First-principles data

C₂H₁₂O₄S (P2₁/c, No. 14) by r2SCAN+rVV10 → volume per atom 8 A^3/atom; vs measured: volume = 9.34 Å³/atom (195 K, diffraction)
K3AgTe4 (Immm) by r2SCAN+rVV10 → volume per atom 39 A^3/atom
Al2GeS (I-42d) by r2SCAN → volume per atom 22 A^3/atom
K2PmSmTe4 (P2/m) by r2SCAN+rVV10 → volume per atom 36 A^3/atom
Ca₂FeNi₃P₄ (P4̄m2, No. 115) by r2SCAN → volume per atom 15 A^3/atom
Sr₂NiRh₄As₃ (P4̄m2, No. 115) by r2SCAN → volume per atom 18 A^3/atom
Fe₆NiGe₆ (Immm, No. 71) by r2SCAN → volume per atom 13 A^3/atom
Ti₂MnGa₂ (P4/mbm, No. 127) by r2SCAN → volume per atom 16 A^3/atom
Zr9V4S (Cmcm) by r2SCAN → volume per atom 20 A^3/atom
CaGdAgS₃ (C2/m, No. 12) by r2SCAN → volume per atom 22 A^3/atom
Al₆Am₄O₁₂Te (I4̄3m, No. 217) by r2SCAN → volume per atom 18 A^3/atom
Sc₂ZrAs₂ (P4/mbm, No. 127) by r2SCAN → volume per atom 20 A^3/atom
Ba₂Pd₅Ga₄ (Fmmm, No. 69) by r2SCAN → volume per atom 21 A^3/atom
Cu(OH)F (P2₁/c, No. 14) by r2SCAN+U+rVV10 → volume per atom 10 A^3/atom; vs measured: volume = 9.87 Å³/atom (diffraction)
La₇RhPt₄ (Cm, No. 8) by r2SCAN → volume per atom 29 A^3/atom
Zr₂IrGa (P2₁/m, No. 11) by r2SCAN → volume per atom 19 A^3/atom
SrCoPdGe₂ (I4̄m2, No. 119) by r2SCAN → volume per atom 19 A^3/atom
Rb₃Y₂PuTe₆ (C2/m, No. 12) by r2SCAN+rVV10 → volume per atom 37 A^3/atom
freieslebenite (AgPbSbS₃) by r2SCAN → volume per atom 25 A^3/atom; vs measured: volume = 23.82 Å³/atom (diffraction)
CsNa2CeBr8 (P2/m) by r2SCAN+rVV10 → volume per atom 36 A^3/atom
Sr₃Zn₂Si₂ (C2/m, No. 12) by r2SCAN → volume per atom 27 A^3/atom
MgAg7In2Sn2 (I4/mmm) by r2SCAN → volume per atom 21 A^3/atom
Ag₃Cl₈ (C2/m, No. 12) by r2SCAN+rVV10 → volume per atom 25 A^3/atom
VMoSb₄ (Cm, No. 8) by r2SCAN → volume per atom 21 A^3/atom
Mg₄RhCu₃ (P4/mmm, No. 123) by r2SCAN → volume per atom 15 A^3/atom
Ce(SeO3)2 (P21/c) by r2SCAN → volume per atom 15 A^3/atom
KLu(CO₃)₂ (C2/c, No. 15) by r2SCAN → volume per atom 13 A^3/atom
SrCa₅Se₆ (C2/m, No. 12) by r2SCAN+rVV10 → volume per atom 27 A^3/atom
Pb2MnReO6 (C2/m) by r2SCAN+U → volume per atom 13 A^3/atom
YPdBi (P63mc) by r2SCAN → volume per atom 24 A^3/atom
La₂NiPt₃Al₄ (P4̄m2, No. 115) by r2SCAN → volume per atom 19 A^3/atom
Gd₃AgSnS₇ (P6₃, No. 173) by r2SCAN → volume per atom 22 A^3/atom